Calculated properties

[DFT (r2SCAN)] Fe3Rh (space group P4/mmm): average volume per atom = 12.6 A^3/atom
[r2SCAN+D4] AlTe (space group R3m): average volume per atom = 31.6 A^3/atom
[DFT (r2SCAN)] NaB6 (space group Pm-3m): average volume per atom = 10.2 A^3/atom
[DFT (r2SCAN)] Co₈FeZr₃ (space group R3m, #160): average volume per atom = 13.4 A^3/atom
[DFT (r2SCAN)] BiAsO₄ (bismuth orthoarsenate) (space group P2₁/c, #14): average volume per atom = 13.5 A^3/atom [expt.: volume 13.35 Å³/atom (diffraction)]
[DFT (r2SCAN)] ordered Mg₀.₅Cd₀.₂₅Zn₀.₂₅S (space group I4̄2m, #121): average volume per atom = 22.4 A^3/atom
[DFT (PBEsol)] Al₂Nb₅C₃ (space group R3̄m, #166): average volume per atom = 13.7 A^3/atom
[DFT (r2SCAN)] Sr₃Li₄Ge₂N₆ (space group C2/m, #12): average volume per atom = 12.9 A^3/atom [expt.: volume 12.94 Å³/atom (diffraction)]
[DFT (r2SCAN)] CoLa₂Sb₄ (space group P4̄m2, #115): average volume per atom = 28.1 A^3/atom
[DFT (r2SCAN)] GaMnFe₂ (space group P4/mmm, #123): average volume per atom = 12.6 A^3/atom
[hybrid DFT (HSE06)] Na₅SiAs₃ (space group P2₁/c, #14): average volume per atom = 22.9 A^3/atom [expt.: volume 23.03 Å³/atom (diffraction)]
[DFT (r2SCAN)] Al₂ZnTi (space group P4/mmm, #123): average volume per atom = 15.0 A^3/atom
[DFT (r2SCAN)] Rh₆BaSi₄ (space group P6̄m2, #187): average volume per atom = 15.1 A^3/atom
[DFT (r2SCAN)] GaMgGdO₄ (space group Pnma, #62): average volume per atom = 10.8 A^3/atom
[HSEsol] BeHgS₂ (space group I4̄2d, #122): average volume per atom = 18.6 A^3/atom
[DFT (r2SCAN)] VLi₃S₄ (space group I4̄2m, #121): average volume per atom = 20.6 A^3/atom
[DFT (r2SCAN)] Co₂Lu₅B₆ (space group R3̄m, #166): average volume per atom = 14.1 A^3/atom
[DFT (r2SCAN)] Sc₅Se₄ (space group I4/m, #87): average volume per atom = 23.2 A^3/atom
[DFT (r2SCAN)] K3Nb3O6(BO3)2 (space group P31m): average volume per atom = 13.3 A^3/atom [expt.: volume 13.16 Å³/atom (diffraction)]
[r2SCAN+U] Sr₂CaCu₆B₆O₁₈ (space group C2, #5): average volume per atom = 12.0 A^3/atom
[DFT (r2SCAN)] BaSF (space group C2/m, #12): average volume per atom = 22.8 A^3/atom [expt.: volume 22.68 Å³/atom (293 K, diffraction)]
[r2SCAN+rVV10] ScIn3S6 (space group I41/amd): average volume per atom = 23.4 A^3/atom
[DFT (r2SCAN)] Au₄PdCa₈ (space group R3̄m, #166): average volume per atom = 31.5 A^3/atom
[vdW-DF-cx] Ca3ZnAl (space group Cmcm): average volume per atom = 29.4 A^3/atom
[r2SCAN+rVV10] Pb5Se6 (space group C2/m): average volume per atom = 29.3 A^3/atom
[DFT (r2SCAN)] Cu₅CsS₃ (space group Pmma, #51): average volume per atom = 18.7 A^3/atom [expt.: volume 18.95 Å³/atom (300 K, diffraction)]
[DFT (r2SCAN)] InSiS₃ (space group P3̄1m, #162): average volume per atom = 22.9 A^3/atom
[DFT (r2SCAN)] BaNb2O6 (space group Pbam): average volume per atom = 13.9 A^3/atom [expt.: BaNb2O6 (P21/c): volume 13.86 Å³/atom (diffraction)]
[r2SCAN+rVV10] Cu2HgSiTeS3 (space group Cm): average volume per atom = 21.0 A^3/atom
[DFT (r2SCAN)] Zn₃AgSc₄ (space group R3̄m, #166): average volume per atom = 18.9 A^3/atom
[DFT (r2SCAN)] Cd₂MgTe₃ (space group Imm2, #44): average volume per atom = 34.7 A^3/atom
[r2SCAN+rVV10] Ag₂HgI₄ (silver mercuric iodide) (space group P4̄2m, #111): average volume per atom = 36.6 A^3/atom [expt.: volume 36.41 Å³/atom (diffraction)]